compound	symmetry	system	observed	functional	remark	highest zone-center phonon frequency [cm⁻¹]
cubic BaSrFe2N6	Fm-3m	-	-	DFT (r2SCAN)	doubtful; without LO-TO splitting	561
triclinic Ta2AgBr12	P-1	-	-	r2SCAN+D3(BJ)	without LO-TO splitting	257
Zr2N	R-3m	-	-	DFT (r2SCAN)	without LO-TO splitting	524
rhombohedral Mg2Cd3S5	R-3m	(10-10) biaxial strain, ε∥ = +2%, ε⊥ = 0	-	DFT-PBEsol	without LO-TO splitting	342
trigonal PdAgCu	P3m1	-	-	EAM (force field)	without LO-TO splitting	204
monoclinic K2PbHfTe4	P2/m	under 1 GPa	-	hybrid DFT (HSE06)	without LO-TO splitting	156
B8 barium oxide	-	-2.4% [1-100] uniaxial strain	unstrained BaO (Fm-3m): highest zone-centre phonon 146 cm⁻¹ (infrared TO mode)	DFT (r2SCAN)	without LO-TO splitting	436
rhombohedral ThOsH6	R-3m	under biaxial strain of +3% in the (10-10) plane	-	DFT-PBEsol	without LO-TO splitting	2032
In2Al2NP3	P3m1	-	-	GFN1-xTB (tight binding)	without LO-TO splitting	427
CoNi3	I4/mmm	-	-	DFT (r2SCAN)	without LO-TO splitting	280
MgI2	R-3m	-	-	r2SCAN+D3(BJ)	without LO-TO splitting	265
rhombohedral La3N2	R-3m	-	-	rVV10	without LO-TO splitting	309
tetragonal BaCrNiAs2	I-4m2	under 4 GPa	-	SevenNet-l3i5 (machine-learned potential)	without LO-TO splitting	233
cubic Ba2ScFeO6	Fm-3m	-	-	SevenNet-0 (machine-learned potential)	not the ground state; without LO-TO splitting	490
tetragonal V4Rh	I4/m	in the unit cell of Ta4Rh	-	DFT-PBEsol	without LO-TO splitting	196
tetragonal TaNi	P4/mmm	in the unit cell of TaPt	-	EAM (force field)	doubtful: it relaxed to a cell whose proportions differ from the given one's by over 8%; without LO-TO splitting	114
tetragonal VSbO5	P4/nmm	-	-	PET-OMat-S+D3(BJ) (machine-learned potential)	without LO-TO splitting	934
rhombohedral TaSiCSn	R3m	-	-	DFT (r2SCAN)	without LO-TO splitting	897
α-Sr2VO4	-	under biaxial strain of +1.6% in the (100) plane	unstrained Sr2VO4 (tetragonal K2NiF4-type, I4/mmm): highest zone-centre phonon 612 cm⁻¹ (ceramic, 13 K, infrared reflectivity)	DFT (r2SCAN)	without LO-TO splitting	575
Ti4PdAu	Cmmm	-	-	DFT-PBEsol	without LO-TO splitting	308
orthorhombic Sb3GaN2As2	Amm2	in the unit cell of In3GaN2As2	-	PET-OMAD-S (machine-learned potential)	without LO-TO splitting	368
β-molybdenum digermanide	-	-1.6% [001] uniaxial strain	-	hybrid DFT (HSE06)	without LO-TO splitting	291
Cs3H2F	Immm	-	-	r2SCAN+D3(BJ)	without LO-TO splitting	629
orthorhombic barium titanate	Amm2	+2.25% shear, axes [001] and [010]	unstrained BaTiO3 (Amm2): highest zone-centre phonon 532 cm⁻¹ (Raman scattering)	DFT (r2SCAN)	without LO-TO splitting	552